First-principles data

Ba3CaTe3Se (space group No. 38) by HSE06 -> mass per unit volume 4.843 g/cm3, average nearest-neighbor distance 3.297 Å, lattice parameter a 4.820 Å, b 13.50 Å, lattice constant c 9.634 Å, average distance between Se and its 6 nearest neighbours 3.333 Å
CuPt7Au (space group No. 44) by r2SCAN -> mass per unit volume 19.74 g/cm3, average nearest-neighbor distance 2.710 Å, lattice parameter a 2.778 Å, b 11.83 Å, lattice constant c 8.322 Å, average distance between Pt and its 12 nearest neighbours 2.784 Å
Ba2Pb2HfZr3O12 (space group No. 115) by HSE06 -> mass per unit volume 7.652 g/cm3, average nearest-neighbor distance 2.253 Å, lattice parameter a 5.892 Å, lattice constant c 8.333 Å, average distance between Hf and its 6 nearest neighbours 2.078 Å, average distance between Zr and its 6 nearest neighbours 2.085 Å
Sr2ZnSbP (space group No. 46) by HSE06 -> mass per unit volume 4.555 g/cm3, average nearest-neighbor distance 2.802 Å, lattice parameter a 6.487 Å, b 12.99 Å, lattice constant c 6.809 Å, average distance between Sb and its 2 nearest neighbours 2.717 Å
ordered K0.5Na0.5H (space group No. 123) by PBEsol -> mass per unit volume 1.468 g/cm3, average nearest-neighbor distance 2.624 Å, average distance between K and its 6 nearest neighbours 2.627 Å, average distance between Na and its 6 nearest neighbours 2.627 Å
Ti3Pd2PtGe2Si (space group No. 38) by r2SCAN -> mass per unit volume 8.757 g/cm3, average nearest-neighbor distance 2.547 Å, lattice parameter a 3.709 Å, b 11.36 Å, lattice constant c 6.524 Å, average distance between Pd and its 4 nearest neighbours 2.485 Å
HfSe3 (space group P21/m) by rVV10 -> mass per unit volume 7.067 g/cm3, average nearest-neighbor distance 2.588 Å, lattice parameter a 5.475 Å, b 3.773 Å, lattice constant c 9.525 Å, β (conventional cell) 97.21 ° [expt.: a = 5.379 Å (295 K, powder X-ray diffraction, on the paper's own axes)]
Li2Bi2SeS (space group No. 6) by r2SCAN -> mass per unit volume 5.757 g/cm3, average nearest-neighbor distance 2.553 Å, average distance between S and its 5 nearest neighbours 2.524 Å, average distance between Se and its 5 nearest neighbours 2.602 Å